{"compound": "tantalum germanide Ta₇Ge", "space_group": "Pm-3", "system": "at the lattice parameters of V₇Ge", "method": "MS-PBEl", "near-Fermi-level density of states (DOS, window half-width ≈ 0.2 eV) [states/eV per atom]": 0.756}
{"compound": "potassium lutetium telluride KLuTe₂", "space_group": "R-3m", "method": "MACE-MPA-0 (machine-learned potential)", "formation energy [eV atom⁻¹]": -1.38}
{"compound": "TlGeP", "space_group": "P3m1", "method": "PET-OMat-S (machine-learned potential)", "formation energy [eV atom⁻¹]": 0.14}
{"compound": "C₇H₁₀N₂O₂", "space_group": "P-1", "method": "rVV10", "remark": "doubtful: two programs disagree under rVV10", "atomic volume [A^3/atom]": 8.2, "measured": "volume 9.08 Å³/atom (diffraction)"}
{"compound": "CoPdPt", "space_group": "Imm2", "method": "MACE-MPA-0 (machine-learned potential)", "atomic volume [A^3/atom]": 14.2}
{"compound": "Hf4SnS4Se6", "space_group": "P3m1", "system": "+3% uniaxial strain along [1-100], other dimensions held", "method": "r2SCAN+rVV10", "E_strained − E_unstrained [meV atom⁻¹]": 8.592, "uniaxial stress (+ tensile, − compressive) [GPa]": 3.790}
{"compound": "Cs₂PbF₂Br₄", "space_group": "I4/mmm", "method": "hybrid DFT (HSE06)", "atomic volume [A^3/atom]": 35.6}
{"compound": "Ba2HgSe2F2", "space_group": "P-4m2", "method": "DFT (r2SCAN)", "atomic volume [A^3/atom]": 25.1}
{"compound": "CFN", "space_group": "Imm2", "method": "HSE03", "theoretical E_g (direct) [eV]": 7.578}
{"compound": "Ag3PS4", "space_group": "I-42m", "method": "DFT (r2SCAN)", "remark": "doubtful", "hole effective mass (harmonic mean over directions) [mₑ]": 0.750}
{"compound": "MgGaAlS₃Se", "space_group": "Cc", "method": "MACE-MPA-0 (machine-learned potential)", "K_0 [GPa]": 37}
{"compound": "Cu₄P₂O₉", "space_group": "Pnma", "system": "at the lattice parameters of Ni₄P₂O₉", "method": "PBEsol+U", "maximum atom-resolved spin moment [μB]": 0.755}
{"compound": "InAl2N2As", "space_group": "P3m1", "system": "on the lattice of InAl2N2P", "method": "DFT (r2SCAN)", "theoretical band gap [eV]": 0.00}
{"compound": "Ti₂Cu₃ intermetallic", "space_group": "Cmcm", "system": "sheared by +3% between the [001] and [100] axes", "method": "DFT (r2SCAN)", "mean distance to the closest neighbouring atom [angstrom]": 2.560, "shortest bond length from Cu to its first coordination sphere [angstrom]": 2.515, "distance from Cu to its farthest first-shell neighbor [angstrom]": 2.835}
{"compound": "A15 V₃Sn", "space_group": "Pm-3n", "system": "under biaxial strain of -1.5% in the (111) plane, other dimensions fixed", "method": "DFT-PBEsol", "E_strained − E_unstrained [meV atom⁻¹]": 7.646, "average in-plane stress (tensile positive) [GPa]": -5.737}
{"compound": "CuSnBi intermetallic", "space_group": "R-3m", "method": "rVV10", "lowest ω_opt(Γ) (< 0 if imaginary) [cm⁻¹]": 43.62}
{"compound": "Ni₄CuIn intermetallic", "space_group": "F-43m", "method": "DFT-PBEsol", "near-Fermi-level density of states (DOS, window half-width ≈ 0.2 eV) [states/eV per atom]": 0.956, "G_Hill [GPa]": 59.75, "Hill-averaged Young's modulus [GPa]": 161.4, "stiffness matrix element C11 [GPa]": 247.2, "stiffness matrix element C12 [GPa]": 146.2, "stiffness matrix element C44 [GPa]": 66.84}
{"compound": "Mn₂AgAl₃ intermetallic", "space_group": "P4/mmm", "system": "-4.5% strain along [001], no Poisson relaxation", "method": "SCAN+rVV10", "magnetic moment [μB per atom]": 0.78}
{"compound": "GaBr2I", "space_group": "C2/m", "system": "at 6 GPa", "method": "optB88-vdW", "electron band mass [mₑ]": 1.05}
{"compound": "Li3PS4", "space_group": "I-42m", "method": "PET-OMat-S (machine-learned potential)", "atomic volume [A^3/atom]": 19.8}
{"compound": "C₂H₇N₃O₂", "space_group": "P-1", "system": "(010) in-plane biaxial strain of +1.2%", "method": "HSE06+D3", "theoretical band gap [eV]": 5.23}
{"compound": "Ni5Al4Ge", "space_group": "P4/mmm", "method": "DFT-PBEsol", "calculated density [g/cm³]": 6.646, "mean distance to the closest neighbouring atom [angstrom]": 2.482, "unit-cell edge length a [angstrom]": 2.896, "unit-cell edge length c [angstrom]": 14.12, "average Ni-site bond length (first coordination sphere) [angstrom]": 2.576}
{"compound": "AuInGeSe₄", "space_group": "I-4", "system": "at the lattice parameters of AgInGeSe₄", "method": "hybrid DFT (HSE06)", "theoretical E_g (direct) [eV]": 1.391, "hole effective mass (harmonic mean over directions) [mₑ]": 0.440}
{"compound": "scandium indium telluride Sc₂InTe", "space_group": "R-3m", "method": "DFT (r2SCAN)", "atomic volume [A^3/atom]": 25.3}